Computed values

With PET-MAD-S 1.6 (machine-learned potential), we obtain for VGaC2 [P3m1] an average volume per atom of 11.9 Å³/atom.

With DFT-PBEsol, we obtain for a two-dimensional structure of ordered Ga0.5Al0.5Te (isotropic in-plane strain of -1.6%) (remark: doubtful) an ionisation energy of 5.33 eV.

With DFT-PBE, we obtain for HfSiC2 [P63mc] (biaxially strained by -0.8% in the (0001) plane) a calculated lowest direct band-gap energy E_dir of 0.919 eV.

Calculations on SiS2 [P42/mnm] with PET-OMAD-S (machine-learned potential) yield an average volume per atom of 17.2 Å³/atom. Measurements on SiS2 (I-42d) find a volume of 21.34 Å³/atom (diffraction).

With DFT-r2SCAN, we obtain for Cr2Na3SbO6 [C2/m] a highest spin moment of any atom of 3.670 μB.

With DFT-r2SCAN, we obtain for ordered Cd0.2Hg0.2Zn0.6Se [Imm2] a hole effective mass m_h* harmonically averaged over directions of 0.206 m0.

Calculations on ordered Ga0.5In0.5YAs2 [P4/mmm] with DFT-r2SCAN yield a mass density of 5.820 g/cm3, a mean NN distance of 2.850 Å, a cell parameter a of 4.031 Å, a c-axis length of 11.62 Å and an average of the 6 shortest interatomic distances from the Y site of 2.869 Å.

With DFT-PBE, we obtain for Al2CoTi [Pmmm] (using the TiCoCu2 cell parameters) a DOS within ~0.2 eV of E_F of 0.666 states/eV per atom, a mean Fermi speed of 3.077 10⁵ m/s, a direction-averaged Drude plasma frequency of 4.492 eV and a ⟨ρλ⟩ (orientational average) of 9.676 10⁻¹⁶ Ω m².